| Crystal | Space group | System | expt. | Theory | Remark | Result |
|---|---|---|---|---|---|---|
| SbBP₂ | P3m1, No. 156 | on the lattice of AlBP2 | - | DFT-PBEsol | without LO-TO splitting | maximum zone-center phonon frequency (no LO-TO splitting) 655 cm^-1 |
| Sc8YInN10 | P-1 | - | - | DFT-PBE | - | formation energy per atom -1.64 eV atom⁻¹ |
| InB₇N₈ | Amm2, No. 38 | - | - | PBE+D3(BJ) | - | formation energy per atom -0.77 eV atom⁻¹ |
| wurtzite GaN | - | - | bulk modulus = 188 GPa (hexagonal) | DFT-PBEsol | - | bulk modulus B_0 188 GPa |
| SnSi₃CGe₃ | Pmm2, No. 25 | -2.4% biaxial strain in the (001) plane | - | DFT-r2SCAN | - | V/N 18.8 A^3/atom |
| Mn | Im3̄m, No. 229 | - | Mn (I-43m): volume = 12.20 Å³/atom (diffraction) | DFT-PBE | - | V/N 10.9 A^3/atom |
| Ba₃ZrTi₂O₉ (barium zirconium titanium oxide) | Pmm2, No. 25 | +1% uniaxial strain along [001] | - | DFT-r2SCAN | - | energy difference ΔE with respect to the unstrained lattice 0.492 meV/atom; uniaxial stress σ (positive in tension) 1.450 GPa |
| ordered GaP₀.₅Sb₀.₅ | P4̄m2, No. 115 | on the lattice of In2PSb | - | MACE-MPA-0 (machine-learned potential) | - | bulk modulus B_0 16 GPa |
| Ge₂SiN₄ | P2₁/m, No. 11 | +3% biaxial strain in the (001) plane | - | MACE-MPA-0 (machine-learned potential) | - | V/N 12.4 A^3/atom |
| NbSnS₄ (niobium tin sulfide) | P2/m, No. 10 | - | - | PBE+D3(BJ) | - | V/N 21.0 A^3/atom |
| ScGa2AlS6 | R3 | - | - | MACE-MPA-0 (machine-learned potential) | - | formation energy per atom -0.94 eV atom⁻¹ |
| MgCu₂S₂Se | P3m1, No. 156 | - | - | SevenNet-0 (machine-learned potential) | - | V/N 20.5 A^3/atom |
| ordered TiSi₀.₇₅Ge₀.₂₅ | P2/m, No. 10 | +2.4% biaxial strain in the (001) plane, other dimensions held | - | PW91 | - | density of states within about 0.2 eV of the Fermi energy 0.550 states/eV per atom |
| WSe₃ (tungsten selenide) | Cmcm, No. 63 | - | - | DFT-PBEsol | - | mass density 5.840 g/cm3; average nearest-neighbor distance ⟨d_NN⟩ 2.333 Å; lattice parameter along the a axis 6.878 Å; b lattice parameter 7.426 Å; unit-cell edge length c 9.369 Å; Se-site bond distance averaged over the first neighbor shell 2.365 Å |
| ordered Ti₀.₅Zr₀.₅N | P4/mmm, No. 123 | - | - | DFT-PBE | - | density of states within about 0.2 eV of the Fermi energy 0.426 states/eV per atom; average band velocity magnitude at E_F 7.185 10⁵ m/s |
| HfSnS4 | Cm | - | - | AM05 | doubtful: the gap is so narrow that the bands may be inverted | electron effective mass m* 0.47 m_e |
| Ru-Pt-Ni compound Ru₂PtNi | P4/mmm, No. 123 | -2.4% uniaxial strain along [100] | - | DFT-PBE | - | V/N 13.6 A^3/atom |
| Rb2ZrF6 | P-3m1 | - | - | SCAN | doubtful | hole effective mass (harmonic mean over directions) 7.889 m_e |
| BiSbTe₃ | - | 2D slab | - | DFT-r2SCAN | - | electron affinity χ 4.38 eV |
| VMoSe₂Te₂ | P3m1, No. 156 | - | - | PBE+D3(BJ) | - | mass density 7.126 g/cm3; average nearest-neighbor distance ⟨d_NN⟩ 2.570 Å; lattice parameter along the a axis 3.398 Å; unit-cell edge length c 13.05 Å; mean V-site bond distance (CN = 6) 2.580 Å |
| AlTaO₄ (aluminum tantalum oxide) | P4̄m2, No. 115 | at 3 GPa | - | DFT-r2SCAN | - | computed energy band gap 3.53 eV |
| ordered SnS₁.₂₅Te₀.₇₅ | Cm, No. 8 | - | - | PET-OMat-S (machine-learned potential) | - | V/N 28.0 A^3/atom |
| Ag | Fm-3m | - | shear modulus = 27 GPa (approximate), Young's modulus = 75.8 GPa (fcc), C11 = 124 GPa (A1, single crystal, 298 K, adiabatic), C12 = 92 GPa (fcc), C44 = 45.3 GPa (single crystal, 298 K) | GFN1-xTB (tight binding) | - | G_Hill 23.27 GPa; VRH-averaged elastic modulus E 65.29 GPa; stiffness matrix element C11 131.7 GPa; stiffness matrix element C12 102.5 GPa; stiffness matrix element C44 31.78 GPa |
| Al2NP | P3m1 | +1% biaxial strain in the (0001) plane, other dimensions held | - | DFT-PBEsol | - | average nearest-neighbor distance ⟨d_NN⟩ 2.034 Å; smallest first-neighbour distance of nitrogen 1.902 Å; longest N bond length in the first coordination shell 2.070 Å |
| GeSi3O8 | C2 | -1% biaxial strain in the (001) plane | - | rigid-ion Morse (force field) | - | V/N 14.1 A^3/atom |
| CdSeMoO6 | - | sheet, -3% biaxial strain in its plane | - | HSE06@PBE | - | valence band maximum below the vacuum level 9.57 eV |
| MgCdZn2O4 | Imm2 | - | - | DFT (LDA) | doubtful: the cells may differ in a second way, such as a distortion that only some of them made, so their differences needn't come from the stated change | mass density 6.605 g/cm3; average nearest-neighbor distance ⟨d_NN⟩ 2.067 Å; lattice parameter along the a axis 4.271 Å; b lattice parameter 4.294 Å; unit-cell edge length c 18.17 Å |
| ordered ReMoS₂.₅Se₁.₅ | - | 2D slab | - | PET-MAD-S 1.6 (machine-learned potential) | - | formation energy per atom -0.61 eV atom⁻¹ |
| CaAl₂TiO₆ (calcium aluminum titanium oxide) | R32, No. 155 | - | - | rigid-ion Morse (force field) | - | softest optical mode frequency at q = 0 (negative if unstable) -218.6 cm^-1 |
| IrTe2 | C2/m | -1% biaxial strain in the (001) plane | unstrained IrTe2 (C2): volume = 23.77 Å³/atom (100 K, diffraction) | PET-MAD-S 1.6 (machine-learned potential) | - | V/N 24.2 A^3/atom |
| ordered In₀.₅Ga₀.₅Se | R3m, No. 160 | - | - | GW (G0W0 from PBE) | - | computed energy band gap 1.11 eV |
| MgInAlO₄ (magnesium indium aluminum oxide) | Imma, No. 74 | -2.25% biaxial strain in the (001) plane, other dimensions held | - | DFT-r2SCAN | - | electron effective mass m* 0.34 m_e |